RuMo (R-3m), on the lattice of RuNi / r²SCAN / calculated band gap: 0.00 eV [experimental value: unstrained Mo0.5Ru0.5 (alloy): band gap 0 eV (a metal, no gap)]
Ca<sub>2</sub>AsCl (R-3m, #166) / HSE06@PBE / calculated band gap: 2.13 eV
zinc-blende ZnS (F-43m), +2.4% biaxial strain in the (001) plane / PBE / calculated band gap: 1.82 eV [experimental value: unstrained ZnS (zincblende, F-43m): band gap 3.68 eV (300 K)]
Föppl-structure LiO, +3% biaxial strain in the (11-20) plane, other dimensions held / PBE+D4 / calculated band gap: 2.12 eV [experimental value: unstrained LiO (P63/mmc): optical gap 3.0 eV (powder, 295 K, UV/Vis diffuse reflectance)]
rock-salt NaBr (Fm-3m, #225) / HSE06@PBE / calculated band gap: 5.31 eV [experimental value: band gap 7.1 eV]
zinc-blende BP (F-43m, #216) / PBE0 / calculated band gap: 2.75 eV [experimental value: band gap 2.0 eV (zinc blende)]
PtCuAl (Imm2, #44), on the lattice of NiCuAl / PBEsol / calculated band gap: 0.00 eV
B<sub>2</sub>NAs (P-4m2, #115), -2% biaxial strain in the (001) plane / HSE06 / calculated band gap: 0.74 eV